Calculated properties

PET-MAD-S 1.6+D3(BJ) (machine-learned potential) gives monoclinic AlIn₃N₄ (C2/m) (+2% uniaxial strain along [010]) a volume per atom of 12 Å3/atom. DFT (r2SCAN) predicts that gamma-CuBr (F-43m) (+2% biaxial strain in the (111) plane) has a volume per atom of 23 Å3/atom. When unstrained CuBr (F-43m) is measured, the volume is 23.03 Å³/atom (diffraction).